crystal  symmetry  experimental value  functional  mean atomic volume [A^3/atom]
Ga2SnO4  Ama2  -  r2SCAN  14.9
MgGa2As2S4  P-3m1  -  optB86b-vdW  22.0
Ba(N$_{3}$)Cl  P2$_{1}$/m, #11  -  r2SCAN  19.4
Zr5CSb3  P63/mcm  -  r2SCAN  20.0
KBiO$_{2}$  C2/c, #15  volume 18.92 Å³/atom (diffraction)  rev-vdW-DF2  18.9
Sr$_{3}$CaTl$_{2}$N$_{2}$  Amm2, #38  -  rev-vdW-DF2  24.9
TaSbBrF7  P1  -  r²SCAN+rVV10  17.5
stannous fluoride  C2/c, #15  SnF2 (P212121): volume 18.11 Å³/atom (diffraction)  r2SCAN  17.7